Mg2Se3Sn (No. 71) / MACE-MPA-0+D3(BJ) (machine-learned potential) / shear modulus (Hill average) 29.96 GPa / Young's modulus (Hill average) 77.30 GPa / Poisson's ratio (Hill average) 0.290 / longitudinal speed of sound in a polycrystal 4.516 km/s / transverse speed of sound in a polycrystal 2.456 km/s / elastic Debye temperature 288.9 K
N8Si5Zr (No. 166) / GFN1-xTB (tight binding) / elastic Debye temperature 915.6 K
ordered VW0.5Mo0.5S4 (No. 187), (0001) plane strained biaxially by +1.5% / r2SCAN / density of states within about 0.4 eV of the Fermi level 0.125 states/eV per atom / spin polarisation near the Fermi level -2.51 % / largest spin moment on one atom 1.046 μB
alpha-cristobalite silica / Vashishta (force field) / volume 14 Å³ per atom [lab value: volume 14.27 Å³/atom (296 K, diffraction)]
GePt2 (No. 194) / LDA / density of states within about 0.2 eV of the Fermi level 0.543 states/eV per atom
Ge3Si2Sn (No. 20) / GFN1-xTB (tight binding) / longitudinal speed of sound in a polycrystal 5.182 km/s / transverse speed of sound in a polycrystal 2.747 km/s / elastic Debye temperature 315.0 K
Al2O6Te (No. 65) / MACE-MPA-0+D3(BJ) (machine-learned potential) / shear modulus (Hill average) 113.5 GPa / Young's modulus (Hill average) 287.4 GPa / energy relative to the P42/mnm order 86.98 meV/atom
ReS2Se2V, atomically thin sheet, uniaxial strain εyy = +0.5%, y in-plane and ⊥ shortest lattice vector / PBE / energy relative to the unstrained cell 0.208 meV/atom / uniaxial stress, positive in tension 0.537 N/m
GeLi8O6 (No. 148) / revTPSS (remark: doubtful: it includes the strain energy of another functional's geometry) / formation energy -1.9 eV per atom
NbO8TiV2 (No. 35), under uniaxial strain of -3% in the [001] direction / PET-OMat-S (machine-learned potential) / energy relative to the unstrained cell 8.068 meV/atom / uniaxial stress, positive in tension -8.077 GPa
MoO6Re (No. 99) / r2SCAN / density of states within about 0.2 eV of the Fermi level 0.167 states/eV per atom
GaPSe4 (I-4), -2.4% biaxial strain in the (001) plane / RPBE (remark: doubtful) / hole mass (harmonic mean over directions) 0.890 m_e
ordered Hf0.5Ti0.5N (No. 123), under uniaxial strain of +1.6% in the [110] direction / PBEsol (remark: without LO-TO splitting) / highest zone-center phonon frequency 585 cm⁻¹
ordered In0.5Al0.5As0.5Sb0.5 (No. 25), under uniaxial strain of +3.6% in the [001] direction / MACE-MPA-0+D3(BJ) (machine-learned potential) (remark: without LO-TO splitting) / highest zone-center phonon frequency 314 cm⁻¹
Ba2FeI6 (Fm-3m) / LDA / density of states within about 0.2 eV of the Fermi level 0.833 states/eV per atom / spin polarisation near the Fermi level -72.09 %
O6Si2Ti (No. 5) / PBEsol / volume 14 Å³ per atom
Ba3NbO7Rh (No. 107) / r2SCAN (remark: doubtful) / density of states within about 0.4 eV of the Fermi level 0.159 states/eV per atom
ordered W0.75Mo0.25O3 (No. 99), (001) plane strained biaxially by +0.8% / PBE (remark: doubtful) / energy relative to the unstrained cell 2.217 meV/atom
ordered K0.75Na0.25Pb2 (No. 156) / PBEsol / computed band gap 0.0 eV
Bi2InTl (No. 156), pressure: 6 GPa / PBEsol / density of states within about 0.2 eV of the Fermi level 0.095 states/eV per atom
CO4Si (No. 216) / PBE (remark: doubtful) / hole mass (harmonic mean over directions) 1.454 m_e
Ni8GeSi7 (Pm), -1% biaxial strain in the (100) plane / GFN1-xTB (tight binding) (remark: doubtful: it relaxed to a cell whose proportions differ from the given one's by over 8%) / volume 14 Å³ per atom
WAl2 (Fm-3m) / r2SCAN / formation energy 0.7 eV per atom
ScIn2GaO6 (R3), +0.75% biaxial strain in the (0001) plane / PBE / mean electron effective mass 0.27 electron masses